Calculated properties

At the PET-OMat-S (machine-learned potential) level, HgZnSTe [R3m] shows a cell volume per atom of 28.2 Å^3/atom. At the PET-OMat-S (machine-learned potential) level, InBSb2 [P3m1] shows a cell volume per atom of 25.8 Å^3/atom. According to SevenNet-0 (machine-learned potential), the cadmium zinc tin oxide CdZnSn2O6 [R3] (under biaxial strain of +1% in the (0001) plane) has a cell volume per atom of 12.8 Å^3/atom. According to DFT (LDA), ordered Ge0.75Si0.25 [R3m] has a cell volume per atom of 21.8 Å^3/atom. At the DFT (r2SCAN) level, MgCdZn2O4 [P1] shows a cell volume per atom of 13.4 Å^3/atom. At the GFN1-xTB (tight binding) level, the titanium tungsten molybdenum sulfide TiW2MoS8 [P3m1] (-1.5% axial strain in the [11-20] direction) shows a cell volume per atom of 16.9 Å^3/atom. At the revPBE+D3(BJ) level, alpha-bismuth selenide shows a cell volume per atom of 27.4 Å^3/atom. As measured, it has a volume of 28.38 Å³/atom (diffraction). At the DFT-PBEsol level, the yttrium indium nitride YIn4N5 [I4/m] shows a cell volume per atom of 12.9 Å^3/atom. At the PET-OMat-S (machine-learned potential) level, K4Sb2O5 [Amm2] (-1.2% axial strain in the [001] direction) shows a cell volume per atom of 21.6 Å^3/atom. At the DFT-PBE level, the tin lead silicide Sn2PbSi5 [Pm] (under biaxial strain of +1.2% in the (001) plane) shows a cell volume per atom of 26.8 Å^3/atom. At the DFT-PBEsol level, CdMnS2 [P3m1] (remark: not the ground state) shows a cell volume per atom of 22.9 Å^3/atom. According to DFT-PBE, Co3NiSiGe [Pm] has a cell volume per atom of 11.2 Å^3/atom. According to r2SCAN+rVV10, lead telluride (PbTe) [P63/mmc] has a cell volume per atom of 34.7 Å^3/atom. As measured, PbTe (Fm-3m) has a volume of 29.18 Å³/atom (diffraction). According to DFT-PBE, the potassium copper vanadium selenide KCu2VSe4 [Ama2] (under biaxial strain of -3% in the (100) plane) has a cell volume per atom of 24.8 Å^3/atom. Experimentally, unstrained KCu2VSe4 (Ama2) has a volume of 24.37 Å³/atom (293 K, diffraction). According to rSCAN, wurtzite aluminum nitride has a cell volume per atom of 10.4 Å^3/atom. In the lab, AlN (P63mc) shows a volume of 10.43 Å³/atom (diffraction). According to PET-MAD-S 1.6 (machine-learned potential), CdZnSe2 [P3m1] (at 6 GPa) has a cell volume per atom of 23.4 Å^3/atom. According to MACE-MPA-0 (machine-learned potential), the lead tantalum tin oxide Pb2TaSnO6 [P4/mmm] has a cell volume per atom of 14.2 Å^3/atom. According to rev-vdW-DF2, Sc2Ge2Te5 [P-3m1] (+2.4% axial strain in the [11-20] direction) has a cell volume per atom of 28.9 Å^3/atom. At the PBE+U level, Na2Li3Fe5O10 [P-1] shows a cell volume per atom of 10.1 Å^3/atom. According to DFT (LDA), the yttrium indium gallium oxide Y2InGaO6 [P-6m2] (under 3 GPa) has a cell volume per atom of 12.7 Å^3/atom. According to PET-OMat-S+D3(BJ) (machine-learned potential), ordered WS0.75Se1.25 [P3m1] has a cell volume per atom of 19.0 Å^3/atom. According to PET-MAD-S 1.6 (machine-learned potential), the tin aluminum hafnium oxide SnAl2HfO6 [P4/mmm] (under 6 GPa) has a cell volume per atom of 9.7 Å^3/atom. According to DFT-PBE, the vanadium tungsten silicide VW4Si10 [I4/mmm] has a cell volume per atom of 13.5 Å^3/atom. At the PET-OMat-S (machine-learned potential) level, LiInRbKCl6 [F-43m] shows a cell volume per atom of 27.1 Å^3/atom.